Calculated properties

With HSE06+D3(BJ), we obtain for C2H9N11O8 [C2/c] a calculated band gap of 4.64 eV.
Calculations on cubic Ni₂GeS₄ [#227] ((001) biaxial strain, ε = +1.5%) with PET-OMat-S (machine-learned potential) yield a volume of 17.3 Å³/atom.
Calculations on ZrNbPt2Pd4 [P4/mmm] with GGA-PBEsol yield a density of states within about 0.2 eV of the Fermi level of 0.915 states/eV per atom.
With r2SCAN meta-GGA, we obtain for monoclinic BaV₃O₈ [#12] a density of states within about 0.4 eV of the Fermi level of 0.148 states/eV per atom, a spin polarisation near the Fermi level of 97.72 % and a largest spin moment on one atom of 0.899 μB.
With r2SCAN meta-GGA, we obtain for trigonal Hg₃ZnS₂Te₂ [#156] ((0001) biaxial strain, ε = +1.2%) a strain normal to the (0001) plane of -0.848 %.
With DFT-LDA, we obtain for SrGe2P2 [R-3m] (-1.5% uniaxial strain along [0001]) a density of states within about 0.2 eV of the Fermi level of 0.065 states/eV per atom.
With M06-2X, we obtain for orthorhombic La₃TaS₇ [#63] ((001) biaxial strain, ε = +2%) a calculated band gap of 4.42 eV.
With r2SCAN meta-GGA, we obtain for rhombohedral V₂WFe₂ [#166] (remark: doubtful) a density of states within about 0.2 eV of the Fermi level of 0.477 states/eV per atom, a spin polarisation near the Fermi level of -0.23 %, a shear modulus (Hill average) of 98.65 GPa, a Young's modulus (Hill average) of 251.5 GPa, an elastic constant C11 of 336.3 GPa and an elastic constant C12 of 122.6 GPa.
Calculations on orthorhombic C₂H₄S₂ [#33] with rVV10 yield a mean electron effective mass of 2.25 m_e.
With PET-OMat-S+D3(BJ) (machine-learned potential), we obtain for α-Bi₂SeO₅ ((010) biaxial strain, ε = +1.5%) a volume of 16.4 Å³/atom. As measured, unstrained Bi2SeO5 (Aem2) has a volume of 15.91 Å³/atom (293 K, diffraction).
With HSE06 hybrid DFT, we obtain for tetragonal Au₂InGaS₄ [#121] a calculated smallest direct gap of 0.490 eV.
Calculations on orthorhombic C₃H₂₀N₄O₁₀ [#42] with PBEsol+D3 yield a mean electron effective mass of 0.65 m_e.
With MACE-MPA-0 (machine-learned potential), we obtain for Rb3FeO4 [I4/mmm] (remark: without LO-TO splitting) a highest zone-center phonon frequency of 562 cm-1.
With HSE06 hybrid DFT, we obtain for orthorhombic Ti₃NbC₃ [#63] a density of states within about 0.4 eV of the Fermi level of 0.289 states/eV per atom.
With r2SCAN meta-GGA, we obtain for hexagonal ScMnGe [#189] a formation energy of -0.69 eV/atom.
Calculations on tetragonal Co₂B [#140] with r2SCAN meta-GGA yield a density of states within about 0.4 eV of the Fermi level of 0.645 states/eV per atom, a spin polarisation near the Fermi level of -61.00 %, a shear modulus (Hill average) of 133.7 GPa, a Young's modulus (Hill average) of 345.9 GPa, an elastic constant C11 of 481.7 GPa and an elastic constant C12 of 193.1 GPa.